Calculated properties

Formula, Space group, System, Theory, Remark, Result, experimental value
MgBi, P-6m2, ε_biax = -2% in the (0001) plane, DFT-PBEsol, -, unit-cell parameter a 3.574 Å; c-axis lattice parameter 4.736 Å; crystal density 7.394 g/cm3; average nearest-neighbor distance 3.141 Å; d_min(Bi–first shell) 3.141 Å; maximum first-shell bond length around bismuth 3.141 Å, -
Cu2ScAlO4, C2/m, under uniaxial strain of -1% in the [010] direction, DFT-r2SCAN, -, unit-cell parameter a 11.48 Å; b lattice parameter 2.999 Å; c-axis lattice parameter 5.313 Å; crystal density 4.830 g/cm3; average nearest-neighbor distance 1.882 Å; d_min(Cu–first shell) 1.846 Å, -
Cs2AgTaS4, Fddd, +1% uniaxial strain along [001], DFT-PBEsol, -, unit-cell parameter a 5.874 Å; b lattice parameter 14.02 Å; c-axis lattice parameter 24.64 Å; crystal density 4.470 g/cm3; average nearest-neighbor distance 2.626 Å; d_min(Ta–first shell) 2.289 Å, "Cs2AgTaS4 (Fddd): a = 5.976, b = 14.098, c = 24.61 Å (diffraction, on the paper's own axes)"
MoFe2B4, Immm, -, DFT-PBEsol, -, unit-cell parameter a 2.963 Å; b lattice parameter 3.062 Å; c-axis lattice parameter 12.51 Å; crystal density 7.345 g/cm3; average nearest-neighbor distance 1.931 Å, "a = 2.984, b = 3.128, c = 12.7 Å (diffraction, on the paper's own axes)"
Mn2ZnS3, Immm, under uniaxial strain of +1.5% in the [001] direction, DFT-PBEsol, not the ground state, unit-cell parameter a 3.488 Å; b lattice parameter 4.962 Å; c-axis lattice parameter 10.83 Å; crystal density 4.809 g/cm3; average nearest-neighbor distance 2.481 Å; d_min(S–first shell) 2.481 Å, -
NiAs-type AlP, P63/mmc, ε_biax = +0.5% in the (0001) plane, DFT-PBEsol, -, unit-cell parameter a 3.588 Å; c-axis lattice parameter 5.742 Å; crystal density 3.007 g/cm3; average nearest-neighbor distance 2.520 Å; d_min(P–first shell) 2.520 Å; maximum first-shell bond length around phosphorus 2.520 Å, "unstrained AlP (sphalerite, F-43m): density = 2.36 g/cm³ (X-ray density)"
Mn6InGaC2, Fm-3m, NSP calculation, DFT-PBEsol, -, unit-cell parameter a 7.574 Å; crystal density 8.226 g/cm3; average nearest-neighbor distance 2.050 Å, -
NbWTi2Se8, P3m1, at 6 GPa, PBE+D3(BJ), -, unit-cell parameter a 3.321 Å; c-axis lattice parameter 23.77 Å; crystal density 7.343 g/cm3; average nearest-neighbor distance 2.528 Å; mean Ti-site bond distance (CN = 6) 2.510 Å, -
rutile WO2, -, ε_biax = -1.5% in the (001) plane, DFT (LDA), -, unit-cell parameter a 4.864 Å; c-axis lattice parameter 2.695 Å; crystal density 11.24 g/cm3; average nearest-neighbor distance 1.936 Å; d_min(W–first shell) 1.936 Å; maximum first-shell bond length around tungsten 2.019 Å, unstrained WO2 (P21/c): density = 10.8 g/cm³
Co3Pt, Pm-3m, at 15 GPa, DFT-PBEsol, -, unit-cell parameter a 3.539 Å; crystal density 13.93 g/cm3; average nearest-neighbor distance 2.503 Å; d_min(Pt–first shell) 2.503 Å; maximum first-shell bond length around platinum 2.503 Å; dilatation ΔV/V -5.343 %, Co3Pt (Pm-3m) at ambient pressure: a = 3.664 Å
W5Ge4Si6, Cm, ε_biax = -2% in the (001) plane, DFT-PBEsol, -, unit-cell parameter a 12.32 Å; b lattice parameter 3.181 Å; c-axis lattice parameter 10.35 Å; crystal density 11.28 g/cm3; average nearest-neighbor distance 2.580 Å; d_min(Ge–first shell) 2.571 Å, -
InNa3O2, Pmmm, -, DFT-r2SCAN, -, unit-cell parameter a 3.366 Å; b lattice parameter 4.407 Å; c-axis lattice parameter 6.887 Å; crystal density 3.507 g/cm3; average nearest-neighbor distance 2.252 Å, -